KLi2BO3 [Pnma] was studied in HSE06 hybrid DFT, where its computed min. direct gap equals 5.97 eV.
Within HSE06 hybrid DFT, Bi2NiO6 [P42/mnm] is found to have a computed min. direct gap of 0.51 eV.
InAlS3 [P61] was studied in HSE06 hybrid DFT, where its computed min. direct gap equals 3.57 eV.
Within HSE06 hybrid DFT, ScHBr2 [P63/mmc] is found to have a computed min. direct gap of 3.71 eV and a computed SOC-corrected band gap of 3.49 eV.
Within HSE06 hybrid DFT, Pb3(BO3)2 [C2/m] is found to have a computed min. direct gap of 3.90 eV.
Within r2SCAN meta-GGA, Cs2Te4O9 [I-42d] is found to have a computed min. direct gap of 3.06 eV.
Within HSE06 hybrid DFT, Sr3Sc4O9 [R3] is found to have a computed min. direct gap of 5.11 eV and a computed SOC-corrected band gap of 5.07 eV.
MgHgTe2 [I-42d] was studied in HSE06 hybrid DFT, where its computed min. direct gap equals 1.63 eV.
Bi3AlS6 [P21/m] was studied in r2SCAN+rVV10, where its computed min. direct gap equals 1.21 eV.
CaMgO2 [Pnma] was studied in HSE06 hybrid DFT, where its computed min. direct gap equals 4.98 eV.
Within HSE06 hybrid DFT, Sr6MnO8 [Fm-3m] is found to have a computed min. direct gap of 3.39 eV.
Within HSE06 hybrid DFT, CaAs [P-62m] is found to have a computed min. direct gap of 1.60 eV and a computed SOC-corrected band gap of 0.28 eV.
Within HSE06 hybrid DFT, LuOI [P4/nmm] is found to have a computed min. direct gap of 4.56 eV.
BiIn3S6 [P21/m] was studied in HSE06 hybrid DFT, where its computed min. direct gap equals 2.41 eV and its computed SOC-corrected band gap equals 1.96 eV.
K3GeO3(NH2) [P-1] was studied in HSE06 hybrid DFT, where its computed min. direct gap equals 5.06 eV.
Within HSE06 hybrid DFT, half-Heusler ThNiSn is found to have a computed min. direct gap of 0.61 eV and a computed SOC-corrected band gap of 0.20 eV.
orthorhombic AgInS2 was studied in HSE06 hybrid DFT, where its computed min. direct gap equals 1.61 eV and its computed SOC-corrected band gap equals 1.60 eV. As measured, it has a band gap of 1.98 eV (300 K, polarized electroreflectance).
Within HSE06 hybrid DFT, SrCoRuO5 [C2/c] is found to have a computed min. direct gap of 1.95 eV.
Rb4SrI6 [R-3c] was studied in HSE06 hybrid DFT, where its computed min. direct gap equals 4.74 eV.
Within HSE06 hybrid DFT, NbSiO4 [I41/amd] is found to have a computed min. direct gap of 2.58 eV.
Sc2Ti2O7 [C2/m] was studied in r2SCANh, where its computed min. direct gap equals 5.31 eV, its mass density equals 3.46 g/cc and its energy above the lowest-energy combination of other phases equals 10 meV per atom.
Within HSE06 hybrid DFT, Cs2SrBr4 [I4/mmm] is found to have a computed min. direct gap of 5.42 eV.
Cu2BeSiTe4 [I-42m] was studied in HSE06 hybrid DFT, where its computed min. direct gap equals 1.06 eV.
Within HSE06 hybrid DFT, BaBAsO5 [P3121] is found to have a computed min. direct gap of 5.85 eV.
Within HSE06 hybrid DFT, Cs3Bi2Cl6F3 [P-3m1] is found to have a computed min. direct gap of 4.48 eV, a computed SOC-corrected band gap of 3.49 eV, a mass density of 4.20 g/cc and an energy above the lowest-energy combination of other phases of 36 meV per atom.
Lu2MgTe4 [P2/m] was studied in HSE06 hybrid DFT, where its computed min. direct gap equals 1.25 eV and its computed SOC-corrected band gap equals 0.77 eV.
Ba7PbAl16O32 [P3] was studied in r2SCAN0, where its computed min. direct gap equals 7.09 eV, its mass density equals 4.28 g/cc and its energy above the lowest-energy combination of other phases equals 8 meV per atom.
cuspidine-type La4Ga2O9 was studied in r2SCAN meta-GGA, where its computed min. direct gap equals 4.34 eV.
Ag2InBS4 [I-4] was studied in HSE06 hybrid DFT, where its computed min. direct gap equals 2.39 eV and its computed SOC-corrected band gap equals 2.13 eV.
minrecordite CaZn(CO3)2 was studied in HSE06 hybrid DFT, where its computed min. direct gap equals 7.11 eV.
Within HSE06 hybrid DFT, Tb2Te3 [Fddd] (remark: 4f levels left out) is found to have a computed min. direct gap of 1.06 eV and a computed SOC-corrected band gap of 0.75 eV.
PbSnS3 [Pnma] was studied in r2SCAN+rVV10, where its computed min. direct gap equals 1.24 eV. As measured, it has a band gap of 1.05 eV (orthorhombic).